With DFT (PBEsol), we obtain for L12 yttrium trialuminide a DOS within ~0.2 eV of EF of 0.308 states/eV per atom.

With MACE-MPA-0 (machine-learned potential), we obtain for tetragonal ZnPd5Se [P4/mmm] a volume of 16 Å³ per atom.

With HSE06@PBE, we obtain for H2O [I41/amd] a calculated band gap of 7.5 eV. Measurements on H2O (ice, P63/mmc) find an optical gap of 7.4 eV (ultraviolet absorption edge).

With r2SCAN meta-GGA, we obtain for cubic titanium nitride fluoride (TiNF) [F-43m] a calculated band gap of 1.9 eV.

Calculations on NaLiV2O4 [P-3m1] (on the lattice of NaLiNb2O4) with r2SCAN meta-GGA yield a calculated band gap of 0.3 eV.

With MACE-MPA-0 (machine-learned potential), we obtain for monoclinic yttrium niobate (YNbO4) [P2_1] a volume of 13 Å³ per atom. In experiments on YNbO4 (C2/c), the volume is 12.22 Å³/atom (diffraction).

Calculations on tetragonal strontium aluminum tantalate (Sr2AlTaO6) [P4/mmm] with r²SCAN+rVV10 (remark: doubtful: it includes the strain energy of another functional's geometry) yield an E_f of -3.4 eV/atom.

With LDA+U, we obtain for tetragonal CdLi6O4 [P4_2/nmc] (same cell size and shape as Li6ZnO4) a hole effective mass (harmonic mean over directions) of 1.715 m_e.

With rev-vdW-DF2, we obtain for hexagonal CuCaP [P6_3/mmc] (same cell size and shape as SrCuP) a DOS within ~0.2 eV of EF of 0.125 states/eV per atom.

With DFT (PBE), we obtain for delafossite cuprous aluminate [R-3m] a volume of 10 Å³ per atom. Experimentally, it has a volume of 10.04 Å³/atom (diffraction).

With r2SCAN meta-GGA, we obtain for tetragonal ordered In0.75Ga0.25Se [I-42m] (uniaxial [001] strain of +0.75%) a volume of 27 Å³ per atom.

With PET-MAD-S 1.6 (machine-learned potential), we obtain for tetragonal ZnBe3O4 [I-42m] (under biaxial strain of +1.5% in the (001) plane) an energy difference ΔE with respect to the unstrained lattice of 2.854 meV atom⁻¹ and a ⟨σ∥⟩ (tension positive) of 3.789 GPa.